Simulation summary

InCrO2 (space group C2/m), +0.75% biaxial strain in the (010) plane / r²SCAN / lattice constant a 5.189 Å / lattice constant b 2.990 Å / lattice constant c 6.806 Å / density 6.457 g/cm³ / mean distance to the nearest neighbour 2.072 Å / shortest distance from In to its first shell of neighbours 2.273 Å
orthorhombic thallium lead iodide (space group Cmcm), +2.4% biaxial strain parallel to (001) / r²SCAN / lattice constant a 4.773 Å / lattice constant b 15.60 Å / lattice constant c 11.69 Å / density 6.046 g/cm³ / mean distance to the nearest neighbour 3.299 Å / shortest distance from Pb to its first shell of neighbours 3.219 Å [experiment: TlPbI3 (Cmcm): a = 4.625, b = 14.885, c = 11.857 Å (diffraction, on the paper's own axes); unstrained TlPbI3 (Cmcm): density 6.6 g/cm³ (measured density)]
La2Sn2O7 (space group Fd-3m) / HSE / lattice constant a 10.70 Å / density 6.798 g/cm³ / mean distance to the nearest neighbour 2.142 Å / shortest distance from La to its first shell of neighbours 2.317 Å / longest distance from La to its first shell of neighbours 2.624 Å [experiment: a = 10.697 Å (cubic pyrochlore, powder XRD)]
Lu3PBi2 (space group P-3m1), -1.5% biaxial strain in the (0001) plane / r²SCAN / lattice constant a 4.125 Å / lattice constant c 10.64 Å / density 10.31 g/cm³ / mean distance to the nearest neighbour 2.925 Å / shortest distance from P to its first shell of neighbours 2.810 Å / longest distance from P to its first shell of neighbours 2.810 Å
tetragonal GeO8SiZr2 (space group I-4) / r²SCAN / lattice constant a 4.812 Å / lattice constant c 10.56 Å / density 5.583 g/cm³ / mean distance to the nearest neighbour 1.785 Å
β-iron disilicide, +1.5% biaxial strain parallel to (100) / HSE / lattice constant a 9.710 Å / lattice constant b 7.765 Å / lattice constant c 7.843 Å / density 5.032 g/cm³ / mean distance to the nearest neighbour 2.318 Å / shortest distance from Si to its first shell of neighbours 2.317 Å [experiment: FeSi2 (Cmce): a = 9.877, b = 7.8, c = 7.832 Å (300 K, neutron powder diffraction, on the paper's own axes); unstrained FeSi2 (Cmce): density 4.9 g/cm³ (300 K)]
tetragonal Co2TaTi (space group P4/mmm), -3% uniaxial deformation along [001] / r²SCAN / lattice constant a 4.411 Å / lattice constant c 2.749 Å / density 10.76 g/cm³ / mean distance to the nearest neighbour 2.599 Å / shortest distance from Ta to its first shell of neighbours 2.599 Å / longest distance from Ta to its first shell of neighbours 3.119 Å
monoclinic FeHf5 (space group C2/m), +1% uniaxial deformation along [001] / r²SCAN / lattice constant a 10.67 Å / lattice constant b 3.212 Å / lattice constant c 7.461 Å / density 13.15 g/cm³ / mean distance to the nearest neighbour 2.760 Å / shortest distance from Fe to its first shell of neighbours 2.551 Å
tetragonal Cu2GaInS4 (space group I-42m), external pressure of 3 GPa / HSE / lattice constant a 5.381 Å / lattice constant c 10.74 Å / density 4.699 g/cm³ / mean distance to the nearest neighbour 2.303 Å / shortest distance from Cu to its first shell of neighbours 2.295 Å / longest distance from Cu to its first shell of neighbours 2.295 Å
rhombohedral In3Mg2MnS8 (space group R-3m) / r²SCAN / lattice constant a 7.582 Å / lattice constant c 18.33 Å / density 3.847 g/cm³ / mean distance to the nearest neighbour 2.489 Å / shortest distance from S to its first shell of neighbours 2.435 Å / longest distance from S to its first shell of neighbours 2.623 Å
monoclinic MnO6Y2Zn (space group C2/m), spin-restricted / GGA-PBEsol / lattice constant a 9.169 Å / lattice constant b 5.255 Å / lattice constant c 5.361 Å / density 6.052 g/cm³ / mean distance to the nearest neighbour 1.957 Å
rhombohedral Al6InP7 (space group R3m), -2% uniaxial deformation along [11-20] / HSE / lattice constant a 3.909 Å / lattice constant c 67.36 Å / density 2.796 g/cm³ / mean distance to the nearest neighbour 2.373 Å / shortest distance from Al to its first shell of neighbours 2.350 Å / longest distance from Al to its first shell of neighbours 2.385 Å
C10H24P2O4 (space group C2/m) / rVV10 (remark: doubtful: the cell may not be fully relaxed) / lattice constant a 12.32 Å / lattice constant c 7.989 Å / β of the conventional cell 118.9 °
NiCO5 (space group P1), spins parallel / rVV10 / lattice constant a 3.158 Å / lattice constant b 4.478 Å / lattice constant c 5.627 Å / density 3.216 g/cm³ / mean distance to the nearest neighbour 1.373 Å
Cr2W5 (space group C2/m), +1.2% biaxial strain in the (010) plane / r²SCAN / lattice constant a 9.864 Å / lattice constant b 3.067 Å / lattice constant c 6.999 Å / density 16.22 g/cm³ / mean distance to the nearest neighbour 2.662 Å / shortest distance from W to its first shell of neighbours 2.647 Å
tetragonal MgO4V2 (space group I41/amd) / r²SCAN / lattice constant a 5.859 Å / lattice constant c 8.579 Å / density 4.289 g/cm³ / mean distance to the nearest neighbour 1.966 Å / shortest distance from O to its first shell of neighbours 1.950 Å / longest distance from O to its first shell of neighbours 2.051 Å [experiment: MgO4V2 (spinel, Fd-3m): density 4.246 g/cm³ (X-ray density)]
tetragonal Ni2PdSi2 (space group I4/mmm) / r²SCAN / lattice constant a 3.594 Å / lattice constant c 10.04 Å / density 7.166 g/cm³ / mean distance to the nearest neighbour 2.368 Å / shortest distance from Si to its first shell of neighbours 2.264 Å / longest distance from Si to its first shell of neighbours 2.268 Å
triclinic C4H20Cl6Ir2O6 (space group P-1), external pressure of 2 GPa / HSE06+D3 / lattice constant a 6.897 Å / lattice constant b 7.298 Å / lattice constant c 8.206 Å / density 3.285 g/cm³ / mean distance to the nearest neighbour 1.277 Å / shortest distance from Ir to its first shell of neighbours 2.042 Å [experiment: C4H20Cl6Ir2O6 (P-1): a = 7.144, b = 7.488, c = 8.636 Å (single crystal, 100 K, single-crystal X-ray diffraction, on the paper's own axes)]
InGaAlAs3 (space group P3m1) / r²SCAN / lattice constant a 4.113 Å / lattice constant c 10.09 Å / density 4.898 g/cm³ / mean distance to the nearest neighbour 2.480 Å
hexagonal Cu6MoTi2 (space group P6/mmm), external pressure of 4.5 GPa / r²SCAN / lattice constant a 7.247 Å / lattice constant c 2.487 Å / density 8.409 g/cm³ / mean distance to the nearest neighbour 2.438 Å / mean distance from the Mo site to its 14 nearest neighbours 2.683 Å
MnCoPd2Ni2 (space group P2/m), +1.5% uniaxial strain along [010] / GGA-PBEsol / lattice constant a 4.366 Å / lattice constant b 2.691 Å / lattice constant c 6.315 Å / density 9.966 g/cm³ / mean distance to the nearest neighbour 2.517 Å / shortest distance from Ni to its first shell of neighbours 2.492 Å
rhombohedral AlBaCoZn (space group R3m), +1.5% biaxial strain parallel to (11-20) / r²SCAN / lattice constant a 4.324 Å / lattice constant c 17.46 Å / density 5.145 g/cm³ / mean distance to the nearest neighbour 2.655 Å / shortest distance from Al to its first shell of neighbours 2.470 Å / longest distance from Al to its first shell of neighbours 2.555 Å
monoclinic AuCoNa2O4 (space group Pm), +1% biaxial strain parallel to (100) / GGA-PBEsol / lattice constant a 3.623 Å / lattice constant b 5.652 Å / lattice constant c 5.842 Å / density 5.342 g/cm³ / mean distance to the nearest neighbour 1.984 Å / shortest distance from Na to its first shell of neighbours 2.342 Å
tetragonal O4V2Zn, external pressure of 2 GPa / GGA-PBEsol / lattice constant a 5.829 Å / lattice constant c 8.364 Å / density 5.404 g/cm³ / mean distance to the nearest neighbour 1.945 Å / shortest distance from O to its first shell of neighbours 1.927 Å / longest distance from O to its first shell of neighbours 2.013 Å [experiment: O4V2Zn (Fd-3m) at ambient pressure: density 5100 kg/m³; O4V2Zn (I41/amd) at ambient pressure: a = 5.953, c = 8.374 Å (1.8 K, neutron powder diffraction)]